Simulation summary

At the PBEsol level, FrKI2 (R-3m) (-3% biaxial strain in the (0001) plane) shows an ε(0) of 5.6.
At the PBEsol level, Sn$_{2}$Ir$_{2}$Cd (P$\bar{3}$m1) (+3% equibiaxial strain in (0001), other strain components zero) shows a min. optical phonon freq. at Γ (imag. as negative) of 66.02 cm-1.
At the r²SCAN level, InLuOSe$_{2}$ (P4/nmm) shows a ΔE$_{f}$ of -1.95 eV atom⁻¹.
At the WC level, SrNi2As2 (I4/mmm) (remark: doubtful: it includes the strain energy of another functional's geometry) shows a ΔE$_{f}$ of -0.69 eV atom⁻¹.
At the r²SCAN level, IrN2 (P21/c) (+1.5% uniaxial strain along [100]) shows a min. optical phonon freq. at Γ (imag. as negative) of 173.6 cm-1.
According to r²SCAN, AlZnSbS (R3m) (remark: doubtful: the gap is so narrow that the bands may be inverted) has an electron effective mass m* of 0.16 m_e.
At the SOGGA level, FeSi-type RuGe (remark: without LO-TO splitting) shows an ω$_{max}$(Γ) of 306 cm-1.
According to PBEsol+SOC, Y2ZnGa (P4/mmm) (remark: doubtful: it includes the strain energy of another functional's geometry) has a ΔE$_{f}$ of -0.51 eV atom⁻¹.
According to r²SCAN, trigonal silver dicyanamide (uniaxial strain ∥ [1$\bar{1}$00]: +2%) has a min. optical phonon freq. at Γ (imag. as negative) of 11.86 cm-1, an ε$_{∞}$ (isotropic average) of 3.589 and a mean long-wavelength refractive index of 1.895.
At the RS-DDH level, MgRbSbI$_{6}$ (P312) (at p = 4 GPa) shows a computed direct gap E$_{g}$,dir of 3.252 eV.
At the HSE06 level, YSc2InN4 (Pmmm) (+2.25% biaxial strain in the (010) plane) shows a computed band gap of 1.72 eV.
At the HSE06 level, In$_{3}$PtCe (I4mm) shows a magnetic moment per atom of 0.21 μ_B/atom.
According to vdW-DF-C09, Zr3TiV2C6 (P3m1) has a density of electronic states g(E) within roughly 0.4 eV on either side of the Fermi level of 0.355 states/eV per atom.
According to HISS, tetragonal scheelite bismuth vanadate ((110) biaxial strain, ε = +1.5%) has a computed band gap of 3.91 eV.
According to TASK, MoZr$_{2}$S$_{6}$ (C2/m) has a magnetic moment per atom of 0.22 μ_B/atom.
According to r2SCANh, BiNa$_{3}$S$_{4}$ (I$\bar{4}$3m) has a volume of 23.3 Å³/atom.
At the MEAM (force field) level, Pt$_{4}$Cu (I4/m) ((001) biaxial strain, ε = +1.6%) shows a strain energy per atom of 3.557 meV/atom and a mean biaxial stress (tension positive) of 2.385 GPa.
At the HSE06 level, B$_{5}$N$_{4}$Sb (Imm2) shows a density of electronic states g(E) within roughly 0.2 eV on either side of the Fermi level of 0.117 states/eV per atom.
At the r²SCAN level, CsKHgTe (F-43m) shows a volume of 41.2 Å³/atom.
According to PBEsol, In$_{3}$Ir$_{2}$Sc$_{3}$ (P$\bar{6}$2m) has a bulk resistivity at room temperature of 24.0 μΩ·cm.
At the r²SCAN level, Al5P3Sb2 (R3m) shows a ΔE$_{f}$ of -0.47 eV atom⁻¹.
According to PBEsol, HfSnO$_{3}$ (R3m) (remark: without LO-TO splitting) has an ω$_{max}$(Γ) of 598 cm-1.
According to PET-OMAD-S (machine-learned potential), MoGe (P4/nmm) (remark: without LO-TO splitting) has an ω$_{max}$(Γ) of 239 cm-1.
At the PBEsol on HSE06 bands with spin–orbit coupling level, InScN$_{2}$ (P4/nmm) (remark: doubtful) shows a μ$_{h}$ (strain-plane average, 300 K) of 158.0 cm²/Vs.
At the rVV10 level, InSnGaF6 (P3) shows a cell length a of 5.795 Å, a c-axis lattice parameter of 5.025 Å, a mass per unit volume of 4.742 g/cm^3 and a mean nearest-neighbour distance of 2.051 Å.
According to r²SCAN, HfCaNa$_{2}$Te$_{4}$ (P2/m) (at p = 6 GPa) has a computed band gap of 0.27 eV.
At the PBEsol level, Sn$_{2}$Pb$_{3}$S$_{3}$Se$_{2}$ (R3m) (at p = 2 GPa) shows a volume of 25.1 Å³/atom.
At the MACE-MPA-0 (machine-learned potential) level, PbCu2O3 (Cmmm) (on the lattice of BaCu2O3) (remark: without LO-TO splitting) shows an ω$_{max}$(Γ) of 516 cm-1.
According to SOGGA, RbNa$_{2}$PS$_{4}$ (I$\bar{4}$2m) has a computed band gap of 2.57 eV.
According to LDA, Zn$_{3}$Cd$_{3}$SeTe$_{5}$ (P3m1) (remark: doubtful: the gap is so narrow that the bands may be crossed or inverted) has a computed direct gap E$_{g}$,dir of 0.128 eV.
According to r2SCAN+D3(BJ), 3R-molybdenum disulfide (R3m) (uniaxial strain ∥ [0001]: +2%) has a volume of 18.1 Å³/atom. In experiments on unstrained MoS2 (R3m), the volume is 17.73 Å³/atom (diffraction).
At the PBEsol level, InCuHfSe3 (Cmcm) shows a ΔE$_{f}$ of -0.80 eV atom⁻¹.